Simulation summary

We ran r2SCAN+U on BaCuBe2F8 in C2/m and found that its dNN(Be–F) is 1.54 Å, its dNN(Cu–F) is 1.86 Å and its dNN(Ba–F) is 2.65 Å.

When BIr2Zn in #63 is calculated with DFT-r2SCAN, the ρλ figure of merit along the worst transport axis is 17.9 ×10⁻¹⁶ Ω m².

We ran r2SCAN+U on Br6KPuSc in #163 and found that its potassium 3p occupation number per atom is 6.0, its centroid of the occupied K 3p PDOS (E_VBM = 0) is -15.47 eV, its scandium 3d occupation number per atom is 1.6, its plutonium 6d occupation number per atom is 1.4, its plutonium 5f occupation number per atom is 5.8 and its centroid of the occupied Pu 5f PDOS (E_VBM = 0) is -0.77 eV.

We ran DFT-r2SCAN on Co2InNd in #51 and found that its net moment of the non-4f electrons is 3.67 μB per formula unit, its magnetisation excluding the 4f contribution is 0.55 T and its P(EF) in % without 4f magnetic moments is -16.

We ran DFT-r2SCAN on Ca3YRhO6 in R-3c and found that its energy separation between the two highest valence bands is 0.00 eV.

We ran DFT-r2SCAN on Li6SeO6 in R-3 and found that its avg. Bader vol. (Li) is 3.0 Å3, its avg. Bader vol. (Se) is 6.3 Å3 and its avg. Bader vol. (O) is 15.0 Å3.

We ran DFT-r2SCAN on Li3SmAs2 in P-3m1 and found that its m*_DOS (electrons) is 0.88 m0, its conduction-band effective DOS at 300 K is 2.1e+19 cm^-3, its energy of the next conduction band above the lowest one is 2.26 eV, its effective mass of holes is 0.32 m0, its hole density-of-states effective mass is 0.53 m0 and its effective density of states at the valence band edge at 300 K is 9.7e+18 cm^-3.

As measured, Cl2Sr (Fm-3m) has a band gap of 7.5 eV (Cl K and L2). When fluorite-type Cl2Sr in #225 is calculated with DFT-HSE06, the calculated smallest direct gap is 6.82 eV and the calculated electronic band gap Eg with SOC included is 6.67 eV.

We ran DFT-r2SCAN on Ag2Cu2La in #139 and found that its silver 4d occupation number per atom is 9.8 and its occupied Ag 4d band centre relative to EF is -5.09 eV.

We ran r2SCAN+U shifted to the HSE06 gap on Ba4CoNbO8 in #65 and found that its direct-transition absorption onset at α = 1 × 10⁴ cm⁻¹ is 3.19 eV, its calculated blueshift of the absorption onset from the bandgap is 0.17 eV, its direct-transition absorption onset at α = 10 × 10⁴ cm⁻¹ is 3.61 eV, its optical absorption coefficient for vertical transitions at a wavelength of 589 nm is 0.00 per μm and its ideal PCE at 0.5 μm absorber thickness (direct transitions only) is 1.6 %.

When K2NiF4-type F4Rb2Zn is calculated with r2SCAN shifted to the HSE06 gap, the static refractive index n(0) is 1.47, the high-frequency relative permittivity is 2.17, the optical constant n at 589 nm is 1.48, the optical birefringence (λ → ∞) is 0.001, the birefringence at 589 nm is 0.001 and the Abbe number is 96.

When Rh5PdGa6 in Immm is calculated with DFT-r2SCAN, the formation energy per atom is -0.68 eV per atom.

When RbNaSe3 in Cmc21 is calculated with r2SCAN+rVV10 shifted to the HSE06 gap, the real part of the refractive index for E ∥ a at 589 nm is 3.06, the index of refraction along b at a wavelength of 589 nm is 2.13 and the refractive index for 589 nm light polarised parallel to the c-axis is 3.12.

We ran DFT-r2SCAN on Sn2TiV5 in #115 and found that its ρλ figure of merit along the worst transport axis is 39.2 ×10⁻¹⁶ Ω m² and its transport spin polarization is -59 %.

When AlNbTa14 in #65 is calculated with DFT-r2SCAN, the Al quadrupolar coupling constant CQ (absolute value) is 0.798 MHz and the max. NQR freq. (Al) is 0.237 MHz.

We ran r2SCAN+rVV10 on BaInN in #12 and found that its ρλ figure of merit along the worst transport axis is 138 ×10⁻¹⁶ Ω m².